Calculated properties

CoSi₂ (331) surface [Fm-3m], outer planes as cut: Si/Si/Co/Si at depths of 0.0/0.6/0.9/1.2 Å
functional: r²SCAN+rVV10//rev-vdW-DF2
remark: not checked against measurements
workfunction: 5.32 eV
experiment: CoSi2 (Fm-3m): work function 4.4 eV

TiSi (101) surface [Pnma], outer planes as cut: Ti/Ti/TiSi/Si at depths of 0.0/0.4/1.4/1.8 Å, axes: 6.5 × 3.6 × 5.0 Å
functional: r²SCAN+rVV10//rev-vdW-DF2
remark: not checked against measurements
workfunction: 3.62 eV

Pd-alloyed Cu(100), with a top-layer Pd fraction of 0.25
functional: r²SCAN+rVV10
remark: the added element's arrangement is assumed
workfunction: 4.77 eV

NbSi₂ (10-12) surface [P6₄22], outer planes as cut: NbSi/Nb/NbSi/Si at depths of 0.0/0.5/0.9/1.3 Å
functional: RPBE//rev-vdW-DF2
remark: not checked against measurements
workfunction: 3.62 eV
experiment: NbSi2 (P6222): work function 4.2 eV

Ir(111) under 3% of biaxial compression
functional: PBEsol
workfunction: 5.61 eV

Ni₂Si (101) surface [Pnma], outer planes as cut: Ni/Ni/Si/Ni at depths of 0.0/0.1/0.3/0.6 Å, axes: 5.0 × 3.7 × 7.0 Å
functional: r²SCAN+rVV10//rev-vdW-DF2
remark: not checked against measurements
workfunction: 4.73 eV
experiment: Ni2Si (Pnma): work function 4.94 eV

NiAl [Pm-3m], (110) surface, 16.2 Å slab, relaxed in the 1×1 cell, cut between atomic planes 2.02 Å apart, with Ni and Al outermost on both sides
functional: r²SCAN
workfunction: 4.85 eV
experiment: work function 4.8 eV (single crystal, (110) face)

CoSi (110) surface [P2₁3], outer planes as cut: Co/CoSi/Si/Si at depths of 0.0/0.7/1.2/1.6 Å
functional: rev-vdW-DF2
remark: not checked against measurements
workfunction: 4.75 eV
experiment: CoSi (P213): work function 4.87 eV (polycrystal)

VSi₂ (10-13) surface [P6₂22], outer planes as cut: Si2/V/Si2/Si at depths of 0.0/0.3/0.6/0.9 Å
functional: rev-vdW-DF2
remark: not checked against measurements
workfunction: 4.59 eV
experiment: VSi2 (P6222): work function 3.2 eV (298 K)

one layer of pseudomorphic Ru on Rh(111)
functional: r²SCAN+rVV10
remark: the slab's magnetism may be an artefact; the added element's arrangement is assumed
workfunction: 5.33 eV

RhSi (101) surface [Pnma], outer planes as cut: Si/Si/Rh2/Rh2 at depths of 0.0/0.5/0.7/2.4 Å, axes: 5.6 × 3.1 × 6.4 Å
functional: RPBE//rev-vdW-DF2
remark: not checked against measurements
workfunction: 4.85 eV

Ir-alloyed Mo(110), with a top-layer Ir fraction of 0.25
functional: RPBE
remark: the added element's arrangement is assumed
workfunction: 4.44 eV

Ru(0001) with Mn in a quarter of its top layer
functional: PBEsol
remark: the added element's arrangement is assumed
workfunction: 5.01 eV

PtSi (011) surface [Pnma], outer planes as cut: Pt2/Si2/Si2/Pt2 at depths of 0.0/0.9/1.9/2.7 Å, axes: 5.7 × 3.6 × 6.0 Å
functional: optB88-vdW//rev-vdW-DF2
remark: not checked against measurements
workfunction: 5.22 eV
experiment: PtSi (Pnma): work function 5.4 eV (300 K)

HfSi (210) surface [Pnma], outer planes as cut: Hf2/Si2/Si2/Hf2 at depths of 0.0/0.2/1.9/2.0 Å, axes: 6.9 × 3.8 × 5.2 Å
functional: rev-vdW-DF2
remark: not checked against measurements
workfunction: 3.93 eV